Simulation summary

Within PBEsol, NiAgCu₂ (I-4m2, No. 119) is found to have a bulk modulus K of 166 GPa.

Within LDA, TaWN₂ (P3m1, No. 156) (remark: doubtful: it includes the strain energy of another functional's geometry) is found to have a formation energy per atom of -0.68 eV atom⁻¹.

Within PET-OMAD-S (machine-learned potential), Ga5AsSb4 (R3m) is found to have a Voigt–Reuss–Hill shear modulus of 27.70 GPa, a Hill-averaged Young's modulus of 70.34 GPa, an elastic constant C11 of 92.69 GPa, an elastic constant C12 of 32.23 GPa, an elastic constant C13 of 26.79 GPa and an elastic constant C33 of 101.7 GPa.

An isolated sheet of GeCrTe₃ (R-3, No. 148) (1 layer) was studied in r2SCAN+D3(BJ), where its valence band maximum below the vacuum level equals 5.13 eV.

Within LDA, an Al_Zn center in defect chalcopyrite ZnGa₂S₄ (1 in 5) (remark: doubtful: it includes the strain energy of another functional's geometry) is found to have a ΔE_sub of 0.83 eV.

Ni₃Fe (I4/mmm, No. 139) was studied in PBEsol, where its DOS within ~0.2 eV of EF equals 0.980 states/eV per atom, its average vF equals 2.434 10⁵ m/s, its spin polarisation near the Fermi level equals -68.27 % and its largest atomic spin magnetic moment equals 2.782 μB. Experimentally, Ni3Fe (phase not stated) has an ordered moment of 2.97 μB (for Fe, ordered alloy, order about 0.9 assumed, neutron diffraction).

Within PET-OMat-S (machine-learned potential), Ta2GeSi3 (C2) is found to have a cell volume per atom of 15.2 Å3/atom.

Be6Te5S (Cm) was studied in PET-MAD-S 1.6 (machine-learned potential), where its cell volume per atom equals 21.1 Å3/atom.

wurtzite AlN (P6₃mc, No. 186) was studied in HSE06, where its calculated band gap equals 5.64 eV. When it is measured, the band gap is 6.1 eV.

A sheet of GaSe (P-6m2) (1 layer) was studied in PBE+D3(BJ), where its electron affinity (EA) equals 3.80 eV. Measurements on GaSe (phase not stated) find an electron affinity of 3.35 eV.

Within PBE, the (001) surface of AlCu (Pmmn, No. 59) (5.2 Å film) is found to have a calculated band gap of 0.00 eV. When bulk AlCu (C2/m) is measured, the band gap is 0 eV (metallic, no gap).

The (11-20) surface of Ga₂AlAsSb₂ (P3m1, No. 156) (8.5 Å film) was studied in PBEsol, where its electron affinity (EA) equals 4.10 eV.

InGaBiI (P6₃mc, No. 186) was studied in PBE, where its formation energy per atom equals -0.12 eV atom⁻¹.

Within r2SCAN, a neutral Va_Ta center in alumotantite (AlTaO₄) (48-atom cell) is found to have an average nearest-neighbor outward relaxation at the defect site of 0.143 angstrom and a maximum host-atom displacement of 0.290 angstrom.

A neutral Mo_Te center (next to 3 Mo) in ordered W₀.₅Mo₀.₅STe (P3m1, No. 156) (24-atom cell, from the pure elements) was studied in rev-vdW-DF2, where its formation energy equals 3.99 eV.

Within MEAM (force field), Fe₃Co₂Ni (Cmmm, No. 65) (remark: doubtful: it relaxed to a cell whose proportions differ from the given one's by over 8%) is found to have a Voigt–Reuss–Hill shear modulus of 63.93 GPa, a Hill-averaged Young's modulus of 173.7 GPa, a Poisson's ratio (Hill) of 0.358, an isotropic aggregate VP of 5.941 km/s, a polycrystalline transverse sound velocity of 2.793 km/s and an elastic Debye temperature θD of 413.2 K.

Within PBE, the (0001) surface of Ta₂NbCo₉ (P-3m1, No. 164) (12.6 Å film) is found to have a mean nearest-neighbor separation of 2.521 angstrom, a film thickness (nucleus to nucleus) of 10.38 angstrom and a smallest interatomic separation of 2.493 angstrom.

Within PBE, the (010) surface of Ga₄Al₂Sb₃As₃ (Cm, No. 8) (18.8 Å film) is found to have an electron affinity (EA) of 4.17 eV.

Within PBE, Sc substituting for Ti in alpha-Ti (P63/mmc) (1 in 36) is found to have a DOS within ~0.4 eV of EF of 1.250 states/eV per atom.

Within PBEsol, the (110) surface of VNbN₂ (Cmc2₁, No. 36) (3.9 Å film) is found to have a mean nearest-neighbor separation of 2.002 angstrom, a film thickness (nucleus to nucleus) of 2.827 angstrom and a smallest interatomic separation of 2.002 angstrom.

Within PBE, galena (PbS) (Fm-3m) is found to have a lattice parameter along the a axis of 6.007 angstrom, a density of 7.330 g/cm³, a mean nearest-neighbor separation of 3.004 angstrom and a smallest interatomic separation of 3.004 angstrom. When it is measured, a = 5.931 Å and the density is 7.6 g/cm³ (galena).

The (100) surface of MgZn₂Te₃ (Imm2, No. 44) (4.4 Å film) was studied in LDA, where its calculated band gap equals 2.46 eV.

An isolated sheet of ordered W₀.₅Mo₀.₅O₃ (Pm, No. 6) (2 layers) was studied in HSE06@PBE (remark: doubtful), where its valence band maximum below the vacuum level equals 8.77 eV.

Within r2SCAN, Ag₃Al₄ (I4/mmm, No. 139) (remark: doubtful) is found to have a DOS within ~0.4 eV of EF of 0.281 states/eV per atom.